DFT results

Calculations on Ti2ZrAl5 [I4/mmm] with EAM (force field) yield an atomic volume of 17.9 Å³/atom.
With HSE06 hybrid DFT, we obtain for ordered SnS0.25Se0.25Te0.5 [R-3m] (pressurized to 6 GPa) an atomic volume of 26.0 Å³/atom.
With OFR2, we obtain for CrC2 [P6/mmm] (remark: not the ground state) an atomic volume of 8.0 Å³/atom.
With HISS, we obtain for hcp Al [P63/mmc] (+1.6% uniaxial strain along [0001]) an atomic volume of 16.4 Å³/atom. Experiment gives unstrained Al (Fm-3m) a volume of 16.60 Å³/atom (diffraction).
With SevenNet-l3i5 (machine-learned potential), we obtain for BaLa2ZrO6 [R3] an atomic volume of 17.4 Å³/atom.
Calculations on SrB2S4 [Cccm] with revPBE0 yield an atomic volume of 20.1 Å³/atom. In the lab, SrB2S4 (R-3) shows a volume of 21.93 Å³/atom (diffraction).
With PET-OMAD-S (machine-learned potential), we obtain for BeHg2Cd2S5 [Imm2] an atomic volume of 22.5 Å³/atom.
With GGA-PBEsol, we obtain for NbRu [Cmcm] an atomic volume of 15.8 Å³/atom. In the lab, NbRu (P4/mmm) shows a volume of 15.21 Å³/atom (diffraction).